We ran r2SCAN+D3(BJ) on ordered K0.5Na0.5Mg0.5Zn0.5P (Pmm2) and found that its static εr is 13.5. We ran r²SCAN on Hf2GeN4 (I-42d) and found that its static εr is 27.3. We ran GGA-PBEsol on Mg3NbSbO8 (R3m) and found that its static εr is 9.5. We ran GGA-PBEsol on Cs2RbBi3Te2SSe3 (P1) (remark: doubtful) and found that its static εr is 32.6. When HgMoO4 (C2/c) is calculated with r²SCAN, the static εr is 11.6. We ran r²SCAN on ordered Mg0.4Cd0.6S0.4Te0.6 (Imm2) and found that its static εr is 9.0. We ran GGA-PBEsol on LiBeP (R-3m) and found that its static εr is 11.7. When Fr2CaTe2 (francium calcium telluride) (Ibam) is calculated with GGA-PBEsol, the static εr is 8.6. When Cs3TlF4 (R3m) is calculated with r2SCAN+D3(BJ)-ATM, the static εr is 7.7. When Na2ZnHfSeS3 (Cm) is calculated with GGA-PBEsol, the static εr is 7.7. When CsRbCaFI3 (Imm2) is calculated with r²SCAN, the static εr is 6.8. We ran r²SCAN on Rb2Au2Se3S (Amm2) and found that its static εr is 9.0. When MgZn2In2O6 (R3m) (+2% biaxial strain in the (11-20) plane) is calculated with r²SCAN, the static εr is 12.5. We ran GGA-PBEsol on ordered ZnAl0.5Ga0.5PO (Pc) (remark: doubtful) and found that its static εr is 13.2. We ran GGA-PBEsol on ordered Cs0.5Na0.5MgAs0.75P0.25 (I4mm) (remark: doubtful) and found that its static εr is 14.2. When LaRhF6 (lanthanum rhodium fluoride) (R-3) is calculated with GGA-PBEsol, the static εr is 6.6. We ran GGA-PBEsol on KRb2Ag3Sb2 (potassium rubidium silver antimonide) (R-3m) and found that its static εr is 14.9. We ran r2SCAN+D3(BJ) on BiGaSeO6 (P312) (in the BiGaTeO6 lattice) and found that its static εr is 62.1. When ordered Sr0.5Ca0.5O (P4/mmm) is calculated with r2SCAN+D4, the static εr is 23.9. Experimentally, unstrained ZnSiP2 (I-42d) has a static permittivity of 11.2. We ran r²SCAN on chalcopyrite zinc silicon diphosphide (I-42d) (uniaxially strained by -1% along [110]) and found that its static εr is 11.2. When CaSnO3 (Pnma) is measured, the static permittivity is 14 (ceramic). We ran r2SCAN+D3(BJ) on CaSnO3 (Pnma) and found that its static εr is 15.7. When calcium disulphide (C2/c) is calculated with r2SCAN+D3(BJ)-ATM, the static εr is 10.7. When Mg3NSb (Pm-3m) (at 10 GPa) is calculated with GGA-PBEsol (remark: doubtful), the static εr is 27.5. When SrHfF6 (R-3m) (on the lattice of SrTiF6) is calculated with r²SCAN, the static εr is 11.8. When Al5P2AsN2 (I-4m2) (at 1.5 GPa) is calculated with r²SCAN, the static εr is 11.2. When CaWS4 (calcium tungsten sulfide) (I4_1/a) is calculated with r²SCAN (remark: doubtful), the static εr is 20.2. When PbZn3TeS3 (Pm) is calculated with GGA-PBEsol, the static εr is 13.1. We ran GGA-PBEsol on Ca3PbS4 (calcium lead sulfide) (P4/mmm) (6 GPa) (remark: doubtful) and found that its static εr is 18.3. We ran GGA-PBEsol on potassium metagallate (I-42d) and found that its static εr is 9.0. We ran GGA-PBEsol on strontium thioaluminate (I422) and found that its static εr is 9.4. We ran GGA-PBEsol on zirconium orthogermanate (Cmmm) and found that its static εr is 24.4. Measurements on unstrained ZnS (F-43m) find a static permittivity of 8.9 (300 K, oscillator fit to infrared reflectivity). When zinc monosulfide (P3m1) (+1.6% isotropic strain within the (0001) plane) is calculated with r²SCAN, the static εr is 8.8.